At the revPBE level, the (001) face of C49-TiSi2 (7.1 Å slab) shows a work function of 4.17 eV. Measurements on TiSi2 (Fddd) find a work function of 3.95 eV.
According to PBE, Cs2SnI6 (space group Fm-3m) has a formation energy of -1.07 eV/atom.
At the PBE level, monoclinic NaLaZrTiO6 (space group P2/m) (remark: doubtful) shows a hole mass (harmonic mean over directions) of 1.600 m_e.
According to MACE-MPA-0 (machine-learned potential), the neutral oxygen vacancy (site 1 of 6) in trigonal CuZnO2 (space group P3m1) (relative to the pure elements, supercell of 48 atoms) has a formation energy of 1.71 eV.
At the PBE+U level, a 2D slab of MnBr2 shows an ionization energy of 6.61 eV.
At the PBEsol level, cubic ordered Hf0.5Zr0.5Mo2 (space group F-43m) shows a density of states within about 0.4 eV of the Fermi level of 0.593 states/eV per atom.
At the PBEsol level, tetragonal EuFe2As2 (space group I4/mmm) shows a net magnetic moment of 1.37 μB/atom. In the lab, EuFe2As2 (Fmmm) shows a saturation moment per atom of 1.4 μB (in a saturating field, along c, 2 K, SQUID magnetometry).
According to PBEsol, the neutral oxygen vacancy in α-cristobalite SiO2 (space group P41212) (cell size N_atoms = 24) (remark: doubtful) has a largest shift of a host atom of 1.012 Å.
At the LDA level, boron replacing carbon (next to 2 C and 2 Si) in monoclinic SiC (space group Cm) (on 1 of 15 sublattice sites) shows a density of states within about 0.4 eV of the Fermi level of 0.076 states/eV per atom.
According to LDA, InGa3Al2N6 (space group P3m1) has a bulk modulus of 187 GPa.
At the PBE+D3(BJ) level, a neutral selenium-on-tungsten antisite defect in 2H-WSe2 (space group P63/mmc) (biaxial ε_∥ = +1% on (0001), 24 atoms/cell) (remark: doubtful) shows a net spin moment of the cell of 0.118 μB and a largest spin moment on one atom of 0.058 μB.
At the SevenNet-0 (machine-learned potential) level, the (001) face of tetragonal LuNi4As2 (space group P42/mnm) (7.4 Å slab) shows a surface energy of 1.37 J/m2.
At the r2SCAN level, the neutral nitrogen vacancy (next to 1 In and 5 Sc) in monoclinic Sc5In2N7 (space group C2/m) (relative to the pure elements, supercell of 42 atoms) shows a formation energy of 3.45 eV.
According to r2SCAN, the (11-20) face of hexagonal NbZrN2 (space group P-6m2) (6.1 Å slab) has a density of states within about 0.2 eV of the Fermi level of 0.471 states/eV per atom.
At the LDA level, the neutral tantalum vacancy in rhombohedral Ta2NbN3 (space group R32) (cell size N_atoms = 24) (remark: doubtful) shows a net spin moment of the cell of 0.229 μB and a largest spin moment on one atom of 0.015 μB.
According to PBEsol, a slab model of the (111) surface of Ag (≈9 Å thick, Ag → Pd substitution at the outermost Ag sites) has a mean distance to the nearest neighbour of 2.762 Å, a height between the outermost atoms of 6.747 Å and a distance from a replaced site to the nearest atom of the rest of the film of 2.762 Å.